Calculated properties

The (010) surface plane of monoclinic ScWN3 (space group P21/m) (slab thickness = 3.5 Å) was studied in DFT-PBEsol, where its surface energy σ equals 1.26 J/m2.
A neutral interstitial fluorine atom in monoclinic Pb4SnS4Se (space group Cm) (relative to the pure elements, supercell of 30 atoms) was studied in PET-MAD-S 1.6 (machine-learned potential), where its E_form equals -2.81 eV.
The (11-20) surface plane of trigonal Pt2ZnGe2 (space group P-3m1) (slab thickness = 8.6 Å) was studied in DFT-PBEsol, where its electron work function equals 4.55 eV.
The (11-20) surface of 1T-PdSe2 (space group P-3m1) (5.6 Å film) was studied in DFT-HSE06, where its electron work function equals 5.56 eV. As measured, PdSe2 (puckered pentagonal layered, Pbca) has a work function of 4.88 eV (film, 20 layers, Kelvin probe force microscopy).
triclinic CuAg3Ge2S6 (space group P1) was studied in DFT-HSE06, where its computed bandgap equals 1.60 eV.
A neutral vacancy on the oxygen sublattice (site 2 of 8) in monoclinic HfTiSi2O8 (space group Cm) (simulation box of 36 atoms) was studied in DFT-r2SCAN, where its largest displacement of a host atom equals 0.776 Å.
The (100) surface plane of tetragonal TbNi2B2C (space group I4/mmm) (slab thickness = 7.0 Å) was studied in DFT-HSE06, where its computed bandgap equals 0.00 eV.
Within SevenNet-0 (machine-learned potential), trigonal Eu2O2S (space group P-3m1) is found to have a ΔH_f of -2.48 eV/atom.
Within DFT (LDA), tetragonal Y5IrZn4 (space group P4/mmm) is found to have a D(E) averaged from about 0.2 eV below to about 0.2 eV above E_F of 0.829 states/eV per atom.
Within DFT-r2SCAN, a thin (111)-oriented layer of Hf3Si (t ≈ 7 Å, outermost Hf atoms replaced with Ni) is found to have an electron work function of 4.64 eV.
Within PET-OMat-S (machine-learned potential), orthorhombic Mo7WCr (space group Fmm2) is found to have a volume per atom of 15.4 Å3/atom.
Within DFT-PBEsol, HfVN2 (space group P4/mmm) is found to have a volume per atom of 10.1 Å3/atom.
Sb substituting for Ge (site 2 of 9) in Ge9Si5 (space group Cm) (1 in 27) was studied in DFT-PBEsol, where its ΔE_sub equals 0.97 eV.
hexagonal Ni6CoPt (space group P-6m2) was studied in DFT (LDA), where its magnetization M equals 0.72 μB/atom.
Within PET-OMat-S (machine-learned potential), orthorhombic TaNbPt4Al10 (space group Cmmm) is found to have a compression modulus of 137 GPa.
A neutral vacancy on the scandium sublattice in trigonal ScHfN (space group P3m1) (simulation box of 27 atoms) was studied in DFT-r2SCAN, where its average outward displacement of the defect's nearest neighbors equals 0.139 Å and its largest displacement of a host atom equals 0.142 Å.